{"compound": "tetragonal Mg2CsRbF6", "space_group": "P4/mmm", "method": "DFT-r2SCAN", "theoretical band gap [eV]": 8.16}
{"compound": "hexagonal tungsten mononitride (WN)", "space_group": "P6_3mc", "system": "-1% uniaxial strain along [0001]", "method": "DFT-PBEsol", "density of states within about 0.4 eV of the Fermi energy [states/eV per atom]": 0.377, "E_strained − E_unstrained [meV/atom]": 1.586, "uniaxial stress σ (positive in tension) [GPa]": -5.736}
{"compound": "monoclinic Ga3InSc2N6", "space_group": "Pm", "system": "-1.5% biaxial strain in the (010) plane", "method": "DFT-PBEsol", "E_strained − E_unstrained [meV/atom]": 7.002, "average in-plane stress (tensile positive) [GPa]": -7.033}
{"compound": "orthorhombic silica (SiO2)", "space_group": "Pna2_1", "system": "+3% biaxial strain in the (001) plane, other dimensions held", "method": "PET-MAD-S 1.6 (machine-learned potential)", "E_strained − E_unstrained [meV/atom]": 4.109, "average in-plane stress (tensile positive) [GPa]": 1.449}
{"compound": "indium monotelluride (InTe)", "system": "two-dimensional structure", "method": "DFT (LDA)", "softest optical mode frequency at q = 0 (negative if unstable) [cm⁻¹]": 31.43}
{"compound": "monoclinic MoVTaO8", "space_group": "Cm", "system": "-2.25% biaxial strain in the (010) plane", "method": "MACE-MPA-0 (machine-learned potential)", "E_strained − E_unstrained [meV/atom]": 11.21, "average in-plane stress (tensile positive) [GPa]": -6.152}
{"compound": "CdZn4STe4", "space_group": "Imm2", "method": "DFT-PBE", "theoretical band gap [eV]": 0.88}
{"compound": "BaSrCa2Ti4O12", "space_group": "I4/mmm", "system": "+1% biaxial strain in the (001) plane", "method": "DFT-r2SCAN", "theoretical direct band gap [eV]": 2.273}
{"compound": "rhombohedral Nb2AgNaO6", "space_group": "R3", "method": "MACE-MPA-0 (machine-learned potential)", "bulk modulus K [GPa]": 105}
{"compound": "hexagonal Al2TeSe", "space_group": "P-6m2", "system": "+1.5% shear strain between [11-20] and [0001]", "method": "r2SCAN+D4", "orientationally averaged effective hole mass (harmonic average) [m₀]": 0.450, "E_strained − E_unstrained [meV/atom]": 0.134, "τ_shear [GPa]": 0.102}
{"compound": "tetragonal ZrSi5N8", "space_group": "I-4", "method": "PET-OMat-S+D3(BJ) (machine-learned potential)", "ΔEf [eV atom⁻¹]": -1.14}
{"compound": "monoclinic MgSr2B2S6", "space_group": "C2/m", "method": "SevenNet-l3i5 (machine-learned potential)", "Hill shear modulus [GPa]": 14.61, "Hill-averaged Young's modulus [GPa]": 39.00, "VRH Poisson's ratio": 0.334, "polycrystalline longitudinal sound velocity [km s⁻¹]": 4.489, "aggregate shear-wave velocity VS [km s⁻¹]": 2.239, "Debye temperature from elastic constants [K]": 269.3}
{"compound": "neighborite (sodium magnesium fluoride)", "system": "+3% uniaxial strain along [100]", "method": "HSE03", "theoretical direct band gap [eV]": 8.854}
{"compound": "AlCu", "space_group": "R-3m", "method": "WC", "density of states within about 0.2 eV of the Fermi energy [states/eV per atom]": 0.330, "average Fermi velocity [10⁵ m/s]": 9.209}
{"compound": "tetragonal Ru2LaRbO6", "space_group": "P4/mmm", "method": "DFT-r2SCAN", "density of states within about 0.2 eV of the Fermi energy [states/eV per atom]": 0.334, "spin polarization ratio near the Fermi energy [%]": -61.26, "maximum local spin moment [μB]": 1.431}
{"compound": "monoclinic NbTa4TiC6", "space_group": "Cm", "system": "-4.5% uniaxial strain along [010], other dimensions held", "method": "PET-OMAD-S (machine-learned potential)", "E_strained − E_unstrained [meV/atom]": 37.34, "uniaxial stress σ (positive in tension) [GPa]": -25.95}
{"compound": "rhombohedral ZnCdTe2", "space_group": "R3m", "system": "-0.75% biaxial strain in the (0001) plane", "method": "DFT-r2SCAN", "remark": "doubtful: it includes the strain energy of another functional's geometry", "E_strained − E_unstrained [meV/atom]": 6.496}
{"compound": "CuAu-ordered Ga2PAs", "space_group": "P-4m2", "method": "revTPSS", "volume per atom [Å³ per atom]": 21.5}
{"compound": "orthorhombic VNbTiN3", "space_group": "Imm2", "method": "DFT-PBE", "ΔEf [eV atom⁻¹]": -1.24}
{"compound": "MnRuAs", "space_group": "P-62m", "method": "DFT-PBE", "cell parameter a [angstrom]": 6.521, "cell parameter along the c axis [angstrom]": 3.618, "density [g/cm^3]": 8.635, "average nearest-neighbor distance [angstrom]": 2.519, "minimum first-shell distance around Ru [angstrom]": 2.459, "longest center-to-vertex distance in the Ru coordination polyhedron [angstrom]": 2.468, "lab value": "a = 6.518, c = 3.619 Å"}
{"compound": "GaInSeTe2", "system": "two-dimensional structure", "method": "DFT-PBE", "remark": "doubtful: the cell's symmetry or starting geometry may have kept it from a lower structure", "work function [eV]": 5.02}
{"compound": "alpha-Sn", "space_group": "Fd-3m", "method": "DFT-r2SCAN", "bulk modulus K [GPa]": 44, "lab value": "bulk modulus 43 GPa (diamond cubic (alpha))"}
{"compound": "cubic cesium hexachlorotitanate (Cs2TiCl6)", "space_group": "Fm-3m", "method": "DFT-PBE", "volume per atom [Å³ per atom]": 33.4, "lab value": "volume 29.64 Å³/atom (diffraction)"}
{"compound": "rhombohedral NaLiSbNbS6", "space_group": "R3", "system": "+4.5% uniaxial strain along [0001]", "method": "HSE06@PBE", "theoretical band gap [eV]": 1.33}
{"compound": "monoclinic Sn5Ge3C2", "space_group": "Cm", "method": "PET-MAD-S 1.6 (machine-learned potential)", "Debye temperature from elastic constants [K]": 260.1}
{"compound": "hexagonal ScB3N4", "space_group": "P-6m2", "method": "PBE+D3(BJ)", "ΔEf [eV atom⁻¹]": 0.18}
{"compound": "beta-copper pyrophosphate", "space_group": "C2/m", "method": "DFT-HSE06", "total magnetic moment per atom [Bohr magnetons per atom]": 0.18}
{"compound": "Ruddlesden–Popper Nb2SrLi2O7", "space_group": "I4/mmm", "system": "-1% biaxial strain in the (001) plane", "method": "PET-OMat-S (machine-learned potential)", "E_strained − E_unstrained [meV/atom]": 2.455, "average in-plane stress (tensile positive) [GPa]": -3.205}
{"compound": "cubic SnHfSr2O6", "space_group": "Fm-3m", "method": "DFT-PBE", "electron band mass [m₀]": 0.34}
{"compound": "trigonal NiZn2O3", "space_group": "P-3m1", "method": "HSEsol", "total magnetic moment per atom [Bohr magnetons per atom]": 0.00}
{"compound": "orthorhombic Pb3NAs", "space_group": "Pnma", "method": "DFT-PBEsol", "volume per atom [Å³ per atom]": 23.4}
{"compound": "monoclinic V4TiZrSi12", "space_group": "P2", "system": "+1.5% shear strain between [100] and [010]", "method": "DFT-PBE", "density of states within about 0.4 eV of the Fermi energy [states/eV per atom]": 0.367}